First-principles data

AlGa2InO6 (R3), ε_biax = -1.5% in the (0001) plane by PBE (remark: doubtful) => hole effective mass m_h* harmonically averaged over directions 1.462 m_e
Mn3Cu9Tm2P7 (Pm) by PBE => volume per atom 14.0 Å^3/atom
WGeC2 (P3m1) by PBEsol => mean density of states in a window of roughly ±0.4 eV centred on E_F 0.335 states/eV per atom
ScBiO3 (R3m), constrained to the BiRuO3 lattice by TPSS => calculated direct gap E_g,dir 2.957 eV
W3MoS8 (R3m), ε_biax = -2.25% in the (0001) plane by PBE+D3(BJ) => perpendicular strain ε_⊥ along the (0001) normal 1.160 %
PtCoRuSi6 (Imm2) by r2SCAN (remark: doubtful: it relaxed to a cell whose proportions differ from the given one's by over 8%) => volume per atom 14.2 Å^3/atom
InGaSeTe (Cm) by HSE06 => calculated direct gap E_g,dir 1.048 eV
InScN2 (P-6m2), [0001] axis strained by +3.6%, remaining dimensions unchanged by PET-OMat-S (machine-learned potential) (remark: without LO-TO splitting) => top zone-centre optical mode 523 cm-1
Sn2CaSrO6 (Imm2) by LDA (remark: without LO-TO splitting) => top zone-centre optical mode 748 cm-1
InScSTe2, sheet by LDA (remark: without LO-TO splitting) => top zone-centre optical mode 281 cm-1
fluorite-type SnO2, P = 3 GPa by r2SCAN => volume per atom 10.7 Å^3/atom [observed: SnO2 (P42/mnm) at ambient pressure: volume = 11.91 Å³/atom (diffraction)]
Pt by LDA => C44 83.98 GPa [observed: C44 = 76.5 GPa (fcc)]
MnW (Cmmm) by PBE => volume per atom 13.9 Å^3/atom
NiAs-type FeSe, under biaxial strain of +1.5% in the (0001) plane, other dimensions fixed by revTPSS => mean density of states in a window of roughly ±0.2 eV centred on E_F 0.986 states/eV per atom, average Fermi velocity 3.179 10⁵ m/s, spin polarisation in the vicinity of the Fermi level -42.64 %, highest spin magnetic moment among all atomic sites 2.547 μ_B
Ga6In6TeS2Se9 (P31m), ε_biax = +2.4% in the (0001) plane by PBE+D3(BJ) => lattice parameter along the a axis 6.885 Å, lattice parameter c 16.35 Å, D_calc 4.971 g cm⁻³, mean nearest-neighbor separation 2.575 Å, shortest In nearest-neighbour distance 2.535 Å, maximum first-shell In–neighbour separation r_max 2.815 Å
CdCa6Sr (P4/mmm), under biaxial strain of +1.6% in the (001) plane, other dimensions fixed by PBEsol => mean nearest-neighbor separation 3.608 Å, shortest Cd nearest-neighbour distance 3.491 Å, maximum first-shell Cd–neighbour separation r_max 3.491 Å